rhombohedral zinc silicon nitride [R3m, No. 160], aluminum substituting for silicon, under -1.6% of biaxial strain in the (0001) plane (on the ordered crystal's own axes), 1 in 7 | GGA-PBEsol (remark: doubtful: it includes the strain energy of another functional's geometry) | substitution energy -0.60 eV
OsRuAl4 [C2/m], (110) surface, 11.8 Å film | GGA-PBE | work function 4.38 eV
HfTi3N4 [R-3m], neutral N vacancy (next to 6 Ti), 32-atom cell, from the pure elements | r²SCAN | formation energy 3.12 eV
tetragonal intermetallic CoAl2 [I4/mmm, No. 139] | GGA-PBE | elastic constant C13 110.5 GPa | elastic constant C33 202.2 GPa | elastic constant C44 138.9 GPa | Poisson's ratio (Hill average) 0.307
tin disulfide, ultrathin sheet | HSE | electron affinity 5.04 eV
magnesium manganese zinc chloride (MgMnZn2Cl8), ultrathin sheet | HSE | largest spin moment on one atom 4.498 μB
hexagonal intermetallic LiAg3 [P63/mmc, No. 194], neutral interstitial silver, under +3% of biaxial strain in the (0001) plane, 24-atom cell | GGA-PBEsol (remark: doubtful) | density of states within about 0.4 eV of the Fermi level 0.245 states/eV per atom
Sr2HfZrO6 [I4/m], La substituting for Sr, 1 in 6 | revPBE (remark: doubtful: it includes the strain energy of another functional's geometry) | substitution energy 0.91 eV
orthorhombic Co2CSe [Pmn21, No. 31], (100) slab, 7.0 Å film | GGA-PBE | mean distance to the nearest neighbour 1.932 Å | distance between the film's outermost nuclei 7.000 Å | shortest distance between two atoms 1.776 Å
orthorhombic iron monoboride [Pnma, No. 62], (001) slab, 7.9 Å film | GGA-PBEsol | mean distance to the nearest neighbour 1.904 Å | distance between the film's outermost nuclei 6.922 Å | shortest distance between two atoms 1.675 Å
Na3Ag2Cl5 [Immm] | GGA-PBEsol | formation energy -1.28 eV/atom
rhombohedral ordered LiTa0.5Nb0.5O3 [R3, No. 146], sodium substituting for lithium (site 1 of 2), 1 in 8 | PBE0@PBE | calculated widest gap near the Fermi level 6.077 eV | calculated gap between filled and empty levels 6.077 eV
monoclinic ordered Al0.75In0.25P0.5Sb0.5 [Cm, No. 8] | GGA-PBE | hole mass (harmonic mean over directions) 0.188 m_e | shear modulus (Hill average) 32.99 GPa | Young's modulus (Hill average) 83.26 GPa | highest zone-centre vibration of the computed cell 411.0 cm⁻¹ | energy of mixing from In2PSb and Al2PSb in the Cm structure 11.75 meV/atom | Poisson's ratio (Hill average) 0.262
trigonal Ge3SSeTe [P3m1, No. 156], indium substituting for germanium (next to 3 S and 3 Se), 1 in 12 | GGA-PBEsol | substitution energy -0.13 eV
monoclinic ordered InP0.2As0.8 [Cm, No. 8] | HSE | calculated widest gap near the Fermi level 0.549 eV | calculated gap between filled and empty levels 0.549 eV
HfZrNbN3 [I4mm], neutral Nb-on-Hf antisite, 30-atom cell, from the pure elements | r²SCAN | formation energy 1.77 eV
hexagonal CaGa2GeTe [P63mc, No. 186] | GGA-PBE (remark: doubtful) | density of states within about 0.2 eV of the Fermi level 0.047 states/eV per atom
tetragonal strontium titanium manganese oxide (Sr2TiMnO6) [P4/mmm, No. 123] | PET-OMat-S (machine-learned potential) (remark: not the ground state) | volume 12.0 Å³/atom
ordered Si0.75Ge0.25C, ultrathin sheet | revTPSS | ionization energy 5.00 eV
hexagonal intermetallic LiMg7 [P-6m2, No. 187], zirconium substituting for lithium, 11.1% Zr | GGA-PBE | density of states within about 0.4 eV of the Fermi level 0.409 states/eV per atom
tetragonal SbSe3 [P4/mmm, No. 123] | GGA-PBEsol | density of states within about 0.2 eV of the Fermi level 0.557 states/eV per atom
trigonal Ba2OS [P3m1, No. 156], (11-20) slab, 6.9 Å film | GGA-PBE | ionization energy 3.79 eV
wurtzite gallium arsenide, (11-20) slab, 8.1 Å film | PBE+D3(BJ) | ionization energy 5.18 eV; vs measured: GaAs (F-43m): ionisation energy = 5.56 eV
monoclinic ordered Mg0.25Zn0.75O [Cm, No. 8], (010) slab, 4.9 Å film | r²SCAN | calculated smallest direct gap 2.323 eV; vs measured: Mg0.25Zn0.75O (alloy, P63mc): band gap = 3.83 eV (film, optical absorption)
rhombohedral germanium selenide, ultrathin sheet, 1 layer | LDA (remark: doubtful) | electron affinity 3.79 eV; vs measured: GeSe (Pnma): electron affinity = 4.27 eV (ionisation energy less the band gap)
Zr2CSn MAX phase, (11-20) slab, 6.7 Å film | GGA-PBE (remark: doubtful: it includes the strain energy of another functional's geometry) | surface energy 1.93 J/m2
Al4SbAs3 [P-43m] | PBEsol0 | calculated widest gap near the Fermi level 1.963 eV | calculated gap between filled and empty levels 1.963 eV
tetragonal ordered Fe2Sb0.5As0.5 [P4mm, No. 99], neutral antimony on the arsenic site, 24-atom cell, from the pure elements | GGA-PBEsol | formation energy 0.43 eV
monoclinic yttrium scandium aluminum nitride (YSc2AlN4) [Cm, No. 8], (010) slab, 7.9 Å film | HSE | electron affinity 2.44 eV
rhombohedral cobalt nickel silicide (CoNiSi4) [R-3m, No. 166], neutral cobalt monovacancy, 24-atom cell, from the pure elements | r²SCAN (remark: doubtful: it includes the strain energy of another functional's geometry) | formation energy 3.20 eV
monoclinic GeSiN2O [P21, No. 4], (100) slab, 9.6 Å film | GGA-PBEsol | mean distance to the nearest neighbour 1.682 Å | distance between the film's outermost nuclei 8.072 Å | shortest distance between two atoms 1.605 Å
monoclinic Y2ZrSiO7 [Cm, No. 8] | MACE-MPA-0 (machine-learned potential) | volume 15.1 Å³/atom